First-principles data

zinc germanium dinitride (ZnGeN2) (R-3m, no. 166), under biaxial strain of +1.5% in the (10-10) plane; HSE06@PBE; calculated smallest direct gap 1.718 eV; vs lab value: ZnGeN2 (Pna21): band gap 3.4 eV (vapor-liquid-solid grown, photoluminescence)
Pb9TiO11 (P4, no. 75), under biaxial strain of -0.75% in the (001) plane; PET-OMat-S+D3(BJ) (machine-learned potential); energy relative to the unstrained cell 0.422 meV/atom; mean in-plane stress, positive in tension -0.614 GPa
α-CdSO4 (Pmn21), -1.5% biaxial strain in the (001) plane; PBE; lattice constant a 6.471 Å; lattice constant b 4.798 Å; lattice constant c 4.974 Å; density 4.483 g/cm³; mean distance to the nearest neighbour 1.619 Å; shortest distance from O to its first shell of neighbours 1.480 Å; vs lab value: CdSO4 (Pmn21): a = 6.558, b = 4.698, c = 4.719 Å (diffraction, on the paper's own axes); unstrained CdSO4 (orthorhombic, Pmn21): density 4.69 g/cm³ (298 K)
ordered Si1.5Ge0.5C (Imm2, no. 44), uniaxially strained by +0.8% along [100]; PBEsol; density of states within about 0.2 eV of the Fermi level 0.129 states/eV per atom; uniaxial stress, positive in tension 1.500 GPa
rock-salt CsF (Fm-3m); r2SCAN; hole mass (harmonic mean over directions) 1.966 m_e
Ti3NbO8 (P2/m, no. 10); r2SCAN; volume 10.8 Å³/atom
ZrNiGe2Si2 (F222, no. 22); PBE; volume 15.9 Å³/atom
LaSbO4 (Cmc21); LDA; formation energy -2.74 eV/atom